Crystal & Space group & experimental value & Functional & Remark & Volume [Å³/atom] \\
\hline
full-Heusler InMnCu$_2$ & - & volume = 15.02 Å³/atom (diffraction) & RPBE & - & 16 \\
hexagonal AlTi$_2$N & P6$_3$/mmc, #194 & - & revPBE & - & 13 \\
Na3AlF6 & P21/c & volume = 11.75 Å³/atom (diffraction) & revPBE+D3 & - & 12 \\
hexagonal Au$_2$Nb & P6/mmm, #191 & volume = 16.69 Å³/atom (diffraction) & BLYP & - & 19 \\
pyrite-type CoSe$_2$ & - & volume = 16.76 Å³/atom (diffraction) & MS2 & - & 17 \\
WOCl4 & I4 & volume = 23.94 Å³/atom (diffraction) & revPBE+D3 & D3 may have made this false & 23 \\
BaCuSeF & P4/nmm & - & r2SCAN-L & - & 20 \\
Mn2Al3Si3O11(OH)3 & P21/m & volume = 9.33 Å³/atom (diffraction) & SCAN & - & 9 \\
lakargiite (ZrCaO$_3$) & - & volume = 12.87 Å³/atom (diffraction) & DFT (LDA) & - & 12 \\
B2 HfRu & Pm-3m & volume = 16.77 Å³/atom (diffraction) & RPBE & - & 17 \\
Cs2AgVS4 & Fddd & volume = 30.87 Å³/atom (diffraction) & DFT-PBEsol & - & 30 \\
monoclinic Al$_6$BeO$_{10}$ & P2$_1$/c, #14 & - & DFT-PBE & - & 9 \\
cubic Fe$_5$Eu$_3$O$_{12}$ & Ia$\bar{3}$d, #230 & volume = 12.20 Å³/atom (diffraction) & DFT (LDA) & - & 11 \\
CaTiSiO5 & C2/c & volume = 11.43 Å³/atom (diffraction) & r2SCAN+rVV10 & - & 11 \\
cubic CdS & F$\bar{4}$3m, #216 & volume = 24.81 Å³/atom (diffraction) & r2SCAN+D3 & - & 25 \\
monoclinic CeTl$_2$P$_2$S$_7$ & P2$_1$/c, #14 & volume = 25.06 Å³/atom (175 K, diffraction) & vdW-DF-cx & - & 25 \\